formula & symmetry & case & theory & remark & result & measured \\
\hline
ordered Mg$_{0.25}$Zn$_{0.75}$S$_{0.5}$Se$_{0.5}$ & R3m & - & GGA-PBEsol & - & calculated smallest direct gap 1.410 eV & - \\
Cr$_4$AgHgSe$_8$ & F$\bar{4}$3m & spins up-up-down-down & GGA-PBEsol & - & net magnetic moment 0.0 μB per atom & - \\
Sc$_4$HfTaCo$_6$ & I4/mmm & - & GGA-PBEsol & - & elastic constant C13 89.85 GPa; elastic constant C33 214.9 GPa; elastic constant C44 59.02 GPa; largest spin moment on one atom 0.594 μB; Poisson's ratio (Hill average) 0.305; longitudinal speed of sound in a polycrystal 5.128 km/s & - \\
NaLiMgZrSe$_4$ & P2/m & -0.5% uniaxial strain along [100] & SCAN & - & mean electron effective mass 0.49 electron masses & - \\
GaBN2 & P-6m2 & at 4 GPa & HSE06+D3 & - & calculated smallest direct gap 2.916 eV & - \\
TiV$_2$CrN$_4$ & Cmmm & - & PBEsol+DMFT & - & largest lasting moment of a d shell in the paramagnet 1.873 μB; largest instantaneous moment of a d shell 2.454 μB & - \\
Ti$_5$Ru$_3$ & Im$\bar{3}$m & - & HSE06 & without LO-TO splitting & highest zone-center phonon frequency 333 cm⁻¹ & - \\
SrMg2Ni & Cmcm & - & r²SCAN & - & reflectance at 589 nm 61.87 %; refractive index at 589 nm 1.925; extinction coefficient at 589 nm 3.412; refractive index at 193 nm 0.796; extinction coefficient at 193 nm 1.186 & - \\
Mn$_2$Rh$_3$Ge & P6$_3$/mmc & - & PBEsol+DMFT & not the ground state & largest lasting moment of a d shell in the paramagnet 4.046 μB; largest instantaneous moment of a d shell 4.133 μB & - \\
COS & R3m & - & HSE06+D3 & without LO-TO splitting & highest zone-center phonon frequency 2102 cm⁻¹ & COS (R3m): highest zone-centre phonon = 2004 cm⁻¹ (film, 65 K, infrared transmission at normal incidence) \\
PtPd2NiGe4 & Pm & +4.5% uniaxial strain along [001], other dimensions held & WC & - & density of states within about 0.2 eV of the Fermi level 0.350 states/eV per atom; energy relative to the unstrained cell 17.60 meV/atom; uniaxial stress, positive in tension 7.289 GPa & - \\
C$_8$H$_9$NSe & P$\bar{1}$ & - & vdW-DF3-opt1 & - & calculated smallest direct gap 2.080 eV & - \\